Computed values

Task: estimate the HSE06 hybrid DFT result for wurtzite-kesterite AZTS (-0.75% biaxial strain in the (001) plane).
Answer: lowest Γ-point phonon frequency excluding acoustic modes (imaginary reported as negative) 35.51 cm^-1

Task: estimate the HSE06 hybrid DFT result for GeC (space group R-3m) (+3% biaxial strain in the (10-10) plane).
Answer: calculated lowest direct bandgap 2.398 eV

Task: estimate the r²SCAN+SOC result for MoFe2InN (space group #123).
Answer: average DOS within approximately ±0.2 eV of the Fermi level 0.529 states/eV per atom, maximum local spin moment 2.388 μ_B and maximum absolute local orbital moment 0.056 μ_B

Task: estimate the r2SCAN meta-GGA result for NaAgSe (space group #67) (remark: doubtful: it relaxed to a cell whose proportions differ from the given one's by over 8%).
Answer: conduction-band effective mass 0.50 m_0

Task: estimate the DFT (PBEsol) result for CdZn3O4 (space group #160).
Answer: modulus of rigidity (Hill average) 30.23 GPa, modulus of elasticity (Hill average) 84.17 GPa, C11 178.3 GPa, C12 101.7 GPa, C13 97.33 GPa and C33 228.2 GPa

Q: What does DFT-LDA give for HfNbN2 (space group #25) (remark: doubtful: it includes the strain energy of another functional's geometry)?
A: The E_form is -1.90 eV atom⁻¹.

Task: estimate the TASK result for MgZn4Se2Te3 (space group #160).
Answer: calculated energy gap 2.04 eV

Q: What does DFT (PBEsol) give for KCuCl2 (space group R-3m) (+1% biaxial strain in the (0001) plane)?
A: The mean atomic volume is 35.6 A^3/atom.

Task: estimate the HSEsol result for Ta4Cu3AgAl4 (space group #10).
Answer: mean atomic volume 14.6 A^3/atom

Task: estimate the BLYP result for ScYN2 (space group Pmmn).
Answer: calculated energy gap 0.17 eV

Q: What does GAM give for PdGe2 (space group #58)?
A: The average DOS within approximately ±0.2 eV of the Fermi level is 0.367 states/eV per atom.

Task: estimate the DD-RSH-CAM result for BeZnSe2 (space group #122).
Answer: calculated energy gap 4.07 eV

Task: estimate the HSEsol result for Ni9CuAg2 (space group #12) (remark: doubtful: the cell isn't fully relaxed).
Answer: average DOS within approximately ±0.4 eV of the Fermi level 0.220 states/eV per atom, spin polarization around the Fermi energy 0.88 %, maximum local spin moment 1.087 μ_B and ΔE_mix vs. R-3m Ni3Cu and R-3m Ni3Ag -4.559 meV/atom

Q: What does DFT (PBEsol) give for In4GaAs3Sb2 (space group #160) (+1.5% biaxial strain in the (11-20) plane) (remark: without LO-TO splitting)?
A: The maximum zone-center phonon frequency (no LO-TO splitting) is 211 cm^-1.

Q: What does HSE06 hybrid DFT give for HfRuIrGa (space group #216) (on the lattice of TiRuIrGa) (remark: doubtful)?
A: The calculated energy gap is 0.27 eV.

Task: estimate the CAM-B3LYP result for AlGa3P2Sb2 (space group C2) (-1% biaxial strain in the (100) plane).
Answer: calculated energy gap 4.05 eV

Task: estimate the DFT (PBEsol) result for Ti3Co (space group #71).
Answer: mean atomic volume 14.4 A^3/atom

Q: What does r2SCAN meta-GGA give for K2TeBr4I2 (space group #87) (+1.5% biaxial strain in the (001) plane)?
A: The out-of-plane strain normal to (001) is -1.260 %.

Task: estimate the r2SCAN meta-GGA result for Hg2Cu3 (space group #12).
Answer: bulk modulus K 103 GPa

Q: What does DFT-LDA give for Ti2Ni2GeSi (space group #160)?
A: The direction-averaged hole mass m_h (harmonic mean) is 0.962 m_0.

Task: estimate the revTPSS result for Sc2O (space group #164).
Answer: E_form -2.00 eV atom⁻¹

Task: estimate the r2SCAN meta-GGA result for LaYSe3 (space group Pnma).
Answer: ρ_calc 5.403 g/cm^3, mean nearest-neighbour distance 2.852 angstrom, cell parameter a 7.763 angstrom, b lattice parameter 10.46 angstrom, c-axis length 7.035 angstrom and average of the 6 shortest interatomic distances from the Y site 2.826 angstrom

Task: estimate the DFT (PBEsol) result for Li3Te (space group #221).
Answer: electron-phonon coupling constant λ 0.164 and electron mean free path λ (300 K) 19.05 nm

Task: estimate the LAK result for Cd2Hg2SSe2Te (space group #5) (remark: doubtful: it includes the strain energy of another functional's geometry).
Answer: ΔE_mix vs. I-42m Cd4SSe2Te and I-42m Hg4SSe2Te 3.128 meV/atom

Task: estimate the optB86b-vdW result for CuAl2-type CuIn2 (space group I4/mcm).
Answer: calculated energy gap 0.00 eV

Q: What does r2SCAN meta-GGA give for Ti5MoCo4 (space group P4/mmm) (+1.5% biaxial strain in the (110) plane) (remark: without LO-TO splitting)?
A: The maximum zone-center phonon frequency (no LO-TO splitting) is 326 cm^-1.

Task: estimate the r²SCAN+D3(BJ) result for In2Sc3P3N2 (space group #12).
Answer: calculated energy gap 0.00 eV

Q: What does BEEF-vdW give for CdHg6Te7 (space group R3m)?
A: The E_form is -0.10 eV atom⁻¹.

Task: estimate the optB88-vdW result for barium monosilicide (space group #63).
Answer: E_form -0.58 eV atom⁻¹
In experiments on BaSi (Cmcm), the formation enthalpy is -100 kJ/mol (give or take 0.03, by Knudsen effusion).

Q: What does optB86b-vdW give for LaMgAg2In2 (space group P-3m1)?
A: The E_form is -0.32 eV atom⁻¹.

Task: estimate the r2SCAN meta-GGA result for AgSbO2 (space group #62).
Answer: E_form -0.88 eV atom⁻¹

Q: What does DFT (PBEsol) give for GeSiO4 (space group #109) (+2% uniaxial strain along [110])?
A: The mean atomic volume is 8.7 A^3/atom.